DFT results

At the r²SCAN+rVV10 level, C4H10I3NOPb (P212121) shows a K_0 of 13 GPa.

At the r²SCAN+U level, Cs2USBr5 (I4mm, tetragonal) shows a principal component of the electric field gradient at the cesium site of -1.32 ×10²¹ V/m², an electric field gradient asymmetry η at the cesium nucleus of 0.21, a Cs quadrupolar coupling magnitude of 0.110 MHz, a highest-frequency Cs NQR line of 0.023 MHz, a principal component of the electric field gradient at the sulfur site of -1.05 ×10²¹ V/m² and an electric field gradient asymmetry η at the sulfur nucleus of 0.00.

According to r²SCAN, ScTiCo2Sb2 (Pmn21) has a size of the spin moment per cobalt atom with spin-orbit interaction included of 0.26 Bohr magnetons and a total spin moment (SOC included) of 0.55 μB per formula unit.

At the r²SCAN level, Ag2Nb4O11 (silver niobium oxide) (R-3c, rhombohedral) shows a band gap pressure coefficient of -1.6 meV/GPa, a computed change in band gap per unit volumetric strain of 0.28 eV, a computed dE_g^dir/d ln V of 0.84 eV and an inverse volume compressibility of 170 GPa.

According to r²SCAN, intermetallic Ca2Zn15Ga2 (R-3m, rhombohedral) has a mean ε2 over 800–2500 nm (interband only, no Drude term) of 64.

According to r²SCAN shifted to the HSE06 gap, Pb2(PO4)I (P21/c) has a long-wavelength refractive index of 2.10, an electronic contribution to the dielectric constant of 4.43, a RI at 589 nm of 2.19, a long-wavelength birefringence of 0.102, a Δn(589 nm) of 0.128 and a V-number of 18.

According to r²SCAN, Ca5NpN5 (C2/m) has a m* of holes at 15° from the c-axis of 4.7 m_e, a hole eff. mass (b direction) of 8.0 m_e and a hole effective mass at 15 degrees from the direction perpendicular to the bc plane of 17 m_e.

According to r²SCAN, YMg4Co (Pmma) has a saturation magnetization of 0.081 T and a spin polarisation at the Fermi level of 26 %.

At the r²SCAN + spin-orbit coupling level, calcium metaphosphate (C2/c, monoclinic) shows a valence-band spin splitting Δ_v of 0.00 meV, a valence-band spin-splitting coefficient α of 0.00 eV Å, a spin-splitting energy ΔE (CB) of 0.00 meV and a CB spin-splitting coefficient α of 0.00 eV Å.

According to r²SCAN, gallium(III) selenite (P63/m, hexagonal) has a K_0 of 50 GPa.

At the r²SCAN level, intermetallic Sr2Zn17 (R-3m, rhombohedral) shows a CIELAB lightness L* of 87, a CIELAB red-green coordinate a* of -1, a CIELAB b* of -1 and a CIELAB chroma C* of 1.

At the r²SCAN+rVV10 level, Li3Sc3TiTe8 (R-3m) shows a mean atoms-in-molecules (AIM) basin volume for Li of 4.0 Å3, a mean atoms-in-molecules (AIM) basin volume for Sc of 11.7 Å3, a mean atoms-in-molecules (AIM) basin volume for Ti of 11.4 Å3 and a mean atoms-in-molecules (AIM) basin volume for Te of 42.8 Å3.

At the r²SCAN shifted to the HSE06 gap level, CaZnP (C2/m) shows a computed absorption edge offset above E_g of 0.37 eV, a threshold energy for direct absorption of 10 per micrometer of 2.27 eV, a coefficient of direct absorption for 589 nm light of 3.1 per μm and a maximum theoretical PV efficiency for a 0.5-micrometer-thick absorber (direct absorption only) of 22.6 %.

According to GW (G₀W₀@r²SCAN), chromium orthovanadate-III has a computed VBM–CBM gap of 3.20 eV. When CrVO4 (Cmcm) is measured, the band gap is 2.62 eV (orthorhombic CrVO4-type (phase III), powder, 300 K, optical absorption).

According to r²SCAN shifted to the HSE06 gap, CePuO4 (cerium plutonium oxide) (R-3m, rhombohedral) has a long-wavelength refractive index of 2.39, an electronic contribution to the dielectric constant of 5.72, a RI at 589 nm of 2.55, a long-wavelength birefringence of 0.005, a Δn(589 nm) of 0.039 and a threshold energy for direct absorption of 1 per micrometer of 2.94 eV.

According to r²SCAN, La2Zn4InSi3 (lanthanum zinc indium silicide) (P-4m2, tetragonal) has an absorption cross section per unit volume of a small sphere in water from 400 to 700 nm of 12 μm²/μm³ and an absorption cross section per unit volume of a small sphere in water from 700 to 1350 nm of 4.4 μm²/μm³.

At the r²SCAN+rVV10 level, La4Cu3Sb8 (P-4m2) shows an unscreened Drude ħω_p of 4.07 eV, a smallest eigenvalue of the unscreened plasma frequency tensor of 0.95 eV, a lowest plasmon energy of 14.38 eV, a total solar absorptance of an opaque surface of 47 %, a daylight transmittance of a 10 nm film of 33 % and a bandwidth of hyperbolic dispersion of 0.26 eV.

According to r²SCAN, intermetallic MgHfRh2 (P4/mmm, tetragonal) has a 5d-projected local density of states at the Fermi level per eV per hafnium atom of 0.23 and a 4d-projected local density of states at the Fermi level per eV per rhodium atom of 0.25.

At the r²SCAN+rVV10 level, C9H16ClCuNO8 (P-1, triclinic) shows a volume of 9.5 Å³ per atom.

At the r²SCAN+rVV10 shifted to the HSE06 gap level, Rb3KCu2P2 (rubidium potassium copper phosphide) (Pm, monoclinic) shows a long-wavelength refractive index of 2.41, an electronic contribution to the dielectric constant of 5.79, a RI at 589 nm of 2.80, a long-wavelength birefringence of 0.344, a Δn(589 nm) of 0.655 and a threshold energy for direct absorption of 1 per micrometer of 2.27 eV.

At the r²SCAN level, intermetallic Hf2Ta2Ir (I4/mmm, tetragonal) shows a mean atoms-in-molecules (AIM) charge on Hf of 1.30 e, a mean atoms-in-molecules (AIM) charge on Ta of -0.34 e and a mean atoms-in-molecules (AIM) charge on Ir of -1.93 e.

At the r²SCAN level, CaC2 (I4/mmm) shows a computed VBM–CBM gap of 1.66 eV.

At the r²SCAN level, intermetallic LiGdSn (P63mc, hexagonal) shows a total magnetic moment per atom of 0.00 μ_B/atom.

At the r²SCAN+rVV10 shifted to the HSE06 gap level, PdF5 (palladium fluoride) (C2/c, monoclinic) shows a RI at 589 nm (10° from the c axis) of 1.29, a n_b(589 nm) of 1.92 and a refractive index for 589 nm light polarised at an angle of 12° to the a-axis of 3.01.

At the r²SCAN level, SrMgSi2 (strontium magnesium silicide) (Pnma, orthorhombic) shows a 4d-projected local density of states at the Fermi level per eV per strontium atom of 0.14 and a 3p-projected local density of states at the Fermi level per eV per silicon atom of 0.14.

At the r²SCAN level, intermetallic LaNiIr (Imma, orthorhombic) shows a shear modulus of 42.4 GPa, a Young's modulus (Y) of 116 GPa, a Poisson coefficient of 0.37, a mass density of 12.3 g cm⁻³, an inverse volume compressibility of 148 GPa and a universal anisotropy factor A_U of 0.38.

At the r²SCAN+rVV10 level, Tl2CeSb2S6 (C2/m) shows a Tl 6s orbital occupancy per atom of 1.9, a centre of gravity of the occupied Tl 6s states with respect to the top of the valence band of -4.32 eV, a Tl 6p orbital occupancy per atom of 0.9, a Ce 5d orbital occupancy per atom of 2.1, a Ce 4f orbital occupancy per atom of 1.0 and a centre of gravity of the occupied Ce 4f states with respect to the top of the valence band of -1.11 eV.

At the r²SCAN+rVV10 level, ReS2O9Cl (P-1, triclinic) shows an O 2p orbital occupancy per atom of 4.7 and a centre of gravity of the occupied O 2p states with respect to the top of the valence band of -2.73 eV.

According to r²SCAN, B27-titanium monoboride (remark: metallic, and in good metals electrons carry most of the heat) has an electronic thermal conductivity κ_e at 300 K estimated using the Wiedemann-Franz law of 46 W/mK, a B/G ratio of 1.07, a longitudinal elastic wave velocity (v_l) of 10.3 km s⁻¹, a transverse speed of sound of 6.63 km s⁻¹, a v_m of 7.28 km s⁻¹, a Debye temp. of 986 K and a minimum lattice thermal conductivity of 2.7 W/mK. Experiment gives TiB (Pnma) a Debye temperature of 662 K (calorimetric, traces of TiB2, low-temperature specific heat).

At the r²SCAN level, caesium magnesium phosphate (P21/c, monoclinic) shows a shear modulus of 17.0 GPa, a Young's modulus (Y) of 44.8 GPa, a Poisson coefficient of 0.32, a mass density of 3.50 g cm⁻³, an inverse volume compressibility of 39.1 GPa and a universal anisotropy factor A_U of 1.1.

According to r²SCAN, SrSnB2S6 (R-3, rhombohedral) has a principal component of the electric field gradient at the boron site of 2.43 ×10²¹ V/m², an electric field gradient asymmetry η at the boron nucleus of 0.00, a B quadrupolar coupling magnitude of 2.39 MHz, a highest-frequency B NQR line of 1.19 MHz, a principal component of the electric field gradient at the sulfur site of -10.5 ×10²¹ V/m² and an electric field gradient asymmetry η at the sulfur nucleus of 0.89.

According to r²SCAN, Pd4BiP (palladium bismuth phosphide) (P21/m, monoclinic) has a volume of 17.2 Å³ per atom.